Crystal; Space group; Case; lab value; Method; Remark; Calculated Eg [eV]
RbKNaReO4; I-4; -; -; HSE06; -; 3.10
Ir2PtAl3; P4/mmm; -; -; r2SCAN-L; -; 0.00
CaNi2Ga2(100); I4/mmm; slab thickness = 4.1 Å; -; HSE06; -; 0.00
beta-MoB; Cmcm; -; band gap = 0 eV (β, metallic, no gap); HSE06; -; 0.00
IrSnS4; C2/m; sheet, 2 layers; -; HSE06+D3(BJ); -; 0.00
YAl; -; (001) film, approx. thickness 11 Å, In instead of the outermost Al; -; HSE06; -; 0.00
Zn5STe4(100); Imm2; slab thickness = 6.3 Å; -; HSE06; -; 2.60
BaMo2F8(010); Immm; slab thickness = 12.5 Å; -; HSE06; not the ground state; 3.34
PrAuAl; Pnma; -; -; HSE06; -; 0.00
Nb3Pd; -; (010) film, thickness ≈ 9 Å, indexed as {110} in the underlying cubic cell, Zr substituted for the outermost Nb; -; HSE06; -; 0.00
Ti3TaAl2C2(11-20); P3m1; slab thickness = 7.6 Å; -; HSE06; -; 0.00
Mg3HgSe3Te; Pm; -; -; DSH; -; 2.25
BeZnTe2; P3m1; -; -; HSE12s; -; 2.54
ZnBi2F8(010); C2/m; slab thickness = 11.0 Å; -; HISS; doubtful: the cell may not be fully relaxed; 6.38
SnGeS3; P21/c; sheet, 2-layer slab; bulk SnGeS3 (P21/c): band gap = 2.23 eV; r2SCAN; -; 1.91
MgSc3Ir2; -; (110) film, about 9 Å thick (on the ordered crystal's own axes), with Rh for the outermost Ir; -; HSE06; -; 0.00
Ta2WGe3Si3; C2; (001) surface, 19.8 Å film; -; r2SCAN; -; 0.00
LaLuO3; P3m1; -; LaLuO3 (perovskite, Pnma): optical gap = 5.6 eV; LDA; -; 3.96
Eu2PBr; R-3m; -; -; BEEF-vdW; -; 0.00
Mg2PtH4; Fmmm; -; -; r2SCAN; -; 0.00
Cs2Cu2SSe; Amm2; (010) surface, 10.7 Å film; -; HSE06; -; 1.93
La4Ag3Sn; I4/mmm; (100) surface, 8.1 Å film; -; HSE06; -; 0.00
ScZrRu2(110); Fm-3m; slab thickness = 6.8 Å; -; r2SCAN; -; 0.00
SrCa2Mg2Ga2; R-3m; (11-20) surface, 7.3 Å film; -; r2SCAN+SOC; -; 0.00
Hf4VN4(110); I4/m; slab thickness = 9.8 Å; -; PBEsol; -; 0.00
W2S3Se; P21/m; sheet, 1 ML; -; HSE06@PBE; -; 2.27
ScNb2Si2(100); P4/mbm; slab thickness = 13.7 Å; -; HSE06; -; 0.00
Au5Ag4; I4/mmm; (100) surface, 8.6 Å film; -; HSE06; -; 0.00
TaNiSi(11-20); R-3m; slab thickness = 3.9 Å; -; PBEsol; -; 0.00
MoCr(110); Pm-3m; slab thickness = 8.4 Å; -; HSE12s; -; 0.00
La2In(010); Pnma; slab thickness = 11.1 Å; -; HSE06; -; 0.00
NaGeP(11-20); P63mc; slab thickness = 5.4 Å; -; HISS; -; 1.65